Calculated properties

When CH8N4O4Se [P-1, no. 2] (on the lattice of CH8N4O4S) is calculated with vdW-DF2, the effective mass of electrons is 1.01 m0.
When Al3NO7 [R3m, no. 160] is calculated with PBEsol (remark: doubtful), the effective mass of electrons is 7.15 m0.
We ran r²SCAN on Al2As4Ba2Sr [C2/m, no. 12] and found that its effective mass of electrons is 0.31 m0.
We ran rVV10 on C14H12F4Br2N2 [P21/c] (remark: doubtful: two programs disagree under rVV10) and found that its effective mass of electrons is 2.93 m0.
When Sr5Bi2OTe [P4/mmm] (at 1.5 GPa) is calculated with r²SCAN, the effective mass of electrons is 0.24 m0.
When Ca6STeSe4 [C2/m] is calculated with PBEsol (remark: doubtful), the effective mass of electrons is 0.37 m0.
We ran HSE06 on CaGeIn2O6 [R-3, no. 148] and found that its effective mass of electrons is 0.34 m0.
When Br4Ge [I-42m, no. 121] (at 6 GPa) is calculated with PBEsol+D3, the effective mass of electrons is 0.53 m0.
When ordered PbS0.25Te0.75 [R-3m, no. 166] (+3% biaxial strain in the (0001) plane) is calculated with r²SCAN, the effective mass of electrons is 0.45 m0.
We ran PBEsol on CaCl3Rb [P4/mbm, no. 127] and found that its effective mass of electrons is 0.41 m0.
When unstrained SZn (P63mc) is measured, the electron mass is 0.28 m_e (experimental value quoted from Madelung's 1992 compilation). We ran PBEsol+D3(BJ) on 2H-SZn (+1.2% shear strain between [1-100] and [11-20]) and found that its effective mass of electrons is 0.16 m0.
Experiment gives Kr (solid, Fm-3m) at ambient pressure an electron mass of 0.5 m_e (from Wannier series of methyl iodide impurity, impurity absorption spectra). We ran r2SCAN+D3(BJ) on Kr [Fm-3m, no. 225] (at 1.5 GPa) and found that its effective mass of electrons is 0.41 m0.
We ran GAM on Ba4O10Zr3 [I4/mmm, no. 139] (at 12 GPa) and found that its effective mass of electrons is 0.54 m0.
We ran r²SCAN on BIn3N6Sc2 [P3m1, no. 156] and found that its effective mass of electrons is 0.37 m0.
When C3Y4 [I-43d, no. 220] (at 4.5 GPa) is calculated with r²SCAN, the effective mass of electrons is 0.18 m0.
When Al2Ca2Te5 [P-3m1, no. 164] is calculated with PBEsol+D3(BJ) (remark: doubtful), the effective mass of electrons is 0.15 m0.